DFT results

| Crystal | Symmetry | Case | lab value | Method | Remark | Result |
|---|---|---|---|---|---|---|
| Zr8N8Te3Se | Imm2 | - | - | DFT-PBEsol | - | electronic DOS in a window of about ±0.4 eV centered on the Fermi energy 0.096 states/eV per atom; energy of mixing ΔE_mix (reference states: Zr2N2Se and Zr2N2Te, both in space group P63/mmc) 8.497 meV/atom |
| Ba3Hf2MnO9 | P-3m1 | neutral missing O atom (V_O) (next to 1 Hf and 1 Mn), 30-atom cell | - | hybrid DFT (HSE06) | - | calculated maximum gap around the Fermi energy 2.237 eV; calculated E_gap (HOMO-LUMO) 2.237 eV; net spin magnetic moment per cell 8 μB; max. atomic spin moment ms 3.431 μB |
| Ta14WMo | P4/mmm | neutral W-on-Ta antisite (site 4 of 5), 32-atom cell | - | PBEsol+DMFT | - | largest paramagnetic-state d-shell local moment at long times 0.113 μB; largest instantaneous d-shell magnetic moment 1.743 μB |
| Cu3Nb2O8 | P-1 | (010) surface, 4.8 Å film | Cu3Nb2O8 (P-1): band gap = 2.5 eV (film, 145 nm, 295 K, UV-vis absorption edge) | hybrid DFT (HSE06) | not the ground state | calculated energy gap 3.34 eV |
| La3B2N4 | Immm | - | - | DFT-PBEsol | - | formation energy -1.42 eV atom⁻¹ |
| Zr2N (001) surface | I4_1/amd | 9.5 Å film | - | DFT-PBEsol | - | work function 3.29 eV |
| CaY2Au2CuIn3 | Cm | Li substituting for Au (Li_Au), 1 in 6 | - | DFT-PBEsol | - | energy of substitution 1.53 eV |
| Rh3Al | I4/mmm | Hg substituting for Al, 1 in 8 | - | DFT (r2SCAN) | - | energy of substitution 2.64 eV |
| Sn4Ge9Si3 | P1 | Ga substituting for Ge (site 7 of 9), 1 in 18 | - | PET-OMat-S (machine-learned potential) | - | energy of substitution 0.12 eV |
| KAcCl4 | P4/mmm | - | - | DFT-PBEsol | - | bulk modulus K 28 GPa |
| Ga2SSe2 | Cm | (010) surface, 5.6 Å film | - | HSE12s | - | E_vac − E_CBM 3.96 eV |
| Fe2CoNi (11-20) surface | R3m | 3.7 Å film | - | DFT (LDA) | - | work function 4.09 eV |
| BaSrGa4O8 | P-31m | neutral missing O atom (V_O) (2-fold site), 42-atom cell | - | DFT (r2SCAN) | - | mean radial displacement of the defect's first coordination shell (positive outward) -0.479 Å; displacement d_max of the most displaced host atom 0.479 Å |
| LuMoO4Cl | P-1 | (001) surface, 13.0 Å film | - | DFT-PBEsol | - | E_vac − E_CBM 5.59 eV |
| Zr2Co3Al (10-10) surface | P6_3/mmc | 13.1 Å film | - | DFT-PBEsol | - | work function 3.86 eV |
| LuAlB2O6 | R-3 | Zn substituting for Al, 1 in 4 | - | hybrid DFT (HSE06) | - | calculated maximum gap around the Fermi energy 6.810 eV; calculated E_gap (HOMO-LUMO) 0.000 eV; net spin magnetic moment per cell 1 μB; max. atomic spin moment ms 0.093 μB |
| KHfO3 | C2/c | - | - | rMS-RPBEl | - | calculated energy gap 4.21 eV |
| inverse Heusler Mn2CoGa (110) surface | F-43m | 4.0 Å film | - | PBEsol+SOC | - | surface energy 2.42 J m-2 |
| BaAuAs | Cmcm | - | - | MACE-MPA-0 (machine-learned potential) | - | average volume per atom 28.2 Å³ per atom |
| SrPb2Te2Se | C2 | - | - | hybrid DFT (HSE06) | - | calculated energy gap 1.66 eV |
| HfZrS3Te | P2/m | Sb substituting for Hf (4-fold site), 1 in 4 | - | DFT (LDA) | doubtful | net spin magnetic moment per cell 0.001 μB; max. atomic spin moment ms 0.000 μB |
| SrYZn2Ga2 | P-3m1 | - | - | r2SCAN+SOC | - | electronic DOS in a window of about ±0.4 eV centered on the Fermi energy 0.344 states/eV per atom |
| PdAu9Ag2 | P4/mmm | Ga substituting for Au (Ga_Au) (site 3 of 4), 1 in 36 | - | DFT (r2SCAN) | - | electronic DOS in a window of about ±0.4 eV centered on the Fermi energy 0.274 states/eV per atom |
| Y4P3Bi | Pm-3m | - | - | TASK | - | calculated energy gap 0.00 eV |